Calculated properties

Within r2SCAN+rVV10, Hf2ZrO5Se (P21/c) is found to have a mean atomic volume of 12.7 A^3/atom.

Ca4Mg2RuO4 (I4/mmm) was studied in r2SCAN+rVV10, where its mean atomic volume equals 14.5 A^3/atom.

Br6Cl5Ga6Sb (C2, #5) was studied in rev-vdW-DF2, where its mean atomic volume equals 30.7 A^3/atom.

Ge16Hf7O48Si (P2, #3) was studied in r2SCAN meta-GGA, where its mean atomic volume equals 13.7 A^3/atom.

Pd3Sc4Sn (Im-3m, #229) was studied in r2SCAN meta-GGA, where its mean atomic volume equals 19.1 A^3/atom.

Sc2W3O12 (scandium tungstate) (Pbcn, #60) was studied in HSE06 hybrid DFT, where its mean atomic volume equals 18.6 A^3/atom. In experiments on Sc2W3O12 (Pbcn), the volume is 18.18 Å³/atom (200 K, diffraction).

Within r2SCAN meta-GGA, Ba5O4Te (Cmmm, #65) is found to have a mean atomic volume of 27.1 A^3/atom.

Zn3TeO6 (R-3) was studied in r2SCAN+rVV10, where its mean atomic volume equals 11.1 A^3/atom. Experiment gives Zn3TeO6 (C2/c) a volume of 11.32 Å³/atom (293 K, diffraction).

K12Hg2BiTe5 (R-3m) was studied in r2SCAN+rVV10, where its mean atomic volume equals 41.6 A^3/atom.

Within r2SCAN meta-GGA, Tl2Pd3S4 (Fmmm) is found to have a mean atomic volume of 22.7 A^3/atom.

As8GaO32Sc7 (P-4m2, #115) was studied in r2SCAN meta-GGA, where its mean atomic volume equals 11.4 A^3/atom.

Within r2SCAN+rVV10, F3OSb (P21/m, #11) is found to have a mean atomic volume of 12.9 A^3/atom.

O6TlV3 (P21/m, #11) was studied in r2SCAN meta-GGA, where its mean atomic volume equals 14.9 A^3/atom.

Cu2O4Tl (I41/a, #88) was studied in r2SCAN+U+rVV10, where its mean atomic volume equals 10.8 A^3/atom.

Within r2SCAN meta-GGA, Al9Ir3La2 (Cmcm, #63) is found to have a mean atomic volume of 17.4 A^3/atom.

Within r2SCAN meta-GGA, Mg2O15Ti7 (P21/m, #11) is found to have a mean atomic volume of 11.4 A^3/atom.

Within GGA-PBEsol, SnWO4 (P213) is found to have a mean atomic volume of 16.3 A^3/atom. In the lab, SnWO4 (Pnna) shows a volume of 13.65 Å³/atom (diffraction).

Within r2SCAN+U, MoO6Te (P21, #4) is found to have a mean atomic volume of 12.1 A^3/atom.

Within HSE06 hybrid DFT, AcBiAl2O6 (R3) is found to have a mean atomic volume of 11.3 A^3/atom.

CoV2O4 (Fd-3m) was studied in r2SCAN meta-GGA, where its mean atomic volume equals 10.4 A^3/atom.

Ni6SiTe2 (I4mm, #107) was studied in r2SCAN+rVV10, where its mean atomic volume equals 13.9 A^3/atom.

Ca8GeHf3O16 (P21/m, #11) was studied in HSEsol, where its mean atomic volume equals 12.7 A^3/atom.

Within r2SCAN+rVV10, zircon lutetium orthovanadate is found to have a mean atomic volume of 12.6 A^3/atom. When LuVO4 (I41/amd) is measured, the volume is 12.80 Å³/atom (298 K, diffraction).

LiCaCd(BF4)F4 (I-4m2) was studied in r2SCAN meta-GGA, where its mean atomic volume equals 13.1 A^3/atom.

Within r2SCAN meta-GGA, CuPd8Sb2 (Immm, #71) is found to have a mean atomic volume of 16.1 A^3/atom.

Within r2SCAN meta-GGA, BiHf4Mg32N3 (P-3m1, #164) is found to have a mean atomic volume of 21.2 A^3/atom.

Within r2SCAN+rVV10, Cs3Hf4N8O8Sc8 (R-3m, #166) is found to have a mean atomic volume of 13.9 A^3/atom.

Within r2SCAN meta-GGA, C6Pb2Zr7 (P-3m1, #164) is found to have a mean atomic volume of 15.9 A^3/atom.

Ni9Si16 (Fm-3m, #225) was studied in r2SCAN meta-GGA, where its mean atomic volume equals 12.7 A^3/atom.

GaGeK (P4/nmm, #129) was studied in r2SCAN+rVV10, where its mean atomic volume equals 25.1 A^3/atom.

BaSr3Cu12O16 (Immm) was studied in HSE06 hybrid DFT, where its mean atomic volume equals 13.8 A^3/atom.

Be3O4Pb (P-62c, #190) was studied in r2SCAN meta-GGA, where its mean atomic volume equals 10.3 A^3/atom.